Simulation summary

W3Te2Se4 (space group Cmcm, #63) was studied in hybrid DFT (HSE06), where its calculated direct band gap equals 1.66 eV.
Within r2SCAN+D4, I2O5 (space group C2/c, #15) is found to have a calculated direct band gap of 3.22 eV.
AgPO3 (space group P4122) was studied in DFT-PBE, where its calculated direct band gap equals 3.31 eV.
Hf4O5N2 (space group Cm, #8) was studied in hybrid DFT (HSE06), where its calculated direct band gap equals 4.41 eV and its crystal density equals 8.85 g/cm3.
Tl3ScF6 (space group C2/m) (no spin) was studied in DFT (r2SCAN), where its calculated direct band gap equals 4.29 eV.
Within hybrid DFT (HSE06), CaBe2O3 (space group Cmc21) is found to have a calculated direct band gap of 6.61 eV.
LiSc2NbO6 (space group Pmn21, #31) was studied in hybrid DFT (HSE06), where its calculated direct band gap equals 5.00 eV.
Ac2SnO2S3 (space group Pnma) was studied in hybrid DFT (HSE06), where its calculated direct band gap equals 2.96 eV.
MgSc2SiO6 (space group R3) was studied in hybrid DFT (HSE06), where its calculated direct band gap equals 6.60 eV.
Within hybrid DFT (HSE06), Cs2TlF3 (space group P-3m1, #164) is found to have a calculated direct band gap of 5.36 eV, a crystal density of 5.59 g/cm3 and a decomposition energy ΔE_d (compound minus competing phases) of 28 meV/atom.
NaMgCl3 (space group R-3, #148) was studied in r2SCAN+rVV10, where its calculated direct band gap equals 6.23 eV.
Within DFT (r2SCAN), LiF (space group Pm-3n, #223) is found to have a calculated direct band gap of 7.36 eV. In experiments on LiF (Fm-3m), the band gap is 14.2 eV.
NbFe4Al5 (space group C2/m, #12) was studied in DFT (r2SCAN), where its calculated direct band gap equals 0.40 eV.
Within hybrid DFT (HSE06), CaPb3Se4 (space group Pm-3m, #221) is found to have a calculated direct band gap of 0.73 eV.
β-NaFeO2-type LiGaS2 was studied in r2SCANh, where its calculated direct band gap equals 4.32 eV, its crystal density equals 2.92 g/cm3 and its decomposition energy ΔE_d (compound minus competing phases) equals -105 meV/atom. Measurements on it find an optical gap of 4.02 eV (at 80 K, from a Tauc plot of absorption, on a single crystal) and a density of 2.94 g/cm³ (calculated X-ray density).
Within hybrid DFT (HSE06), RbBi3O4F2 (space group Amm2) is found to have a calculated direct band gap of 3.94 eV.
Within hybrid DFT (HSE06), Ba2LaTaO6 (space group I4/m, #87) is found to have a calculated direct band gap of 5.22 eV.
CsKPtAs2 (space group Cmcm, #63) was studied in hybrid DFT (HSE06), where its calculated direct band gap equals 1.62 eV.
RbNaCu6S4 (space group P-1, #2) was studied in DFT (r2SCAN), where its calculated direct band gap equals 0.75 eV.
Within HSE06+D3, PbMg2I6 (space group P-31m, #162) is found to have a calculated direct band gap of 3.75 eV, a crystal density of 5.28 g/cm3 and a decomposition energy ΔE_d (compound minus competing phases) of 17 meV/atom.
Within DFT-PBE, InAlF4 (space group Ama2, #40) is found to have a calculated direct band gap of 4.48 eV.
Within hybrid DFT (HSE06), Cs3Ag3As2 (space group R-3m, #166) is found to have a calculated direct band gap of 2.10 eV.
Within hybrid DFT (HSE06), SrY2S4 (space group Cmcm, #63) is found to have a calculated direct band gap of 2.62 eV. When SrY2S4 (orthorhombic, Pnma) is measured, the band gap is 3.1 eV.
CrBS3 (space group R-3c) was studied in DFT-PBE, where its calculated direct band gap equals 0.62 eV.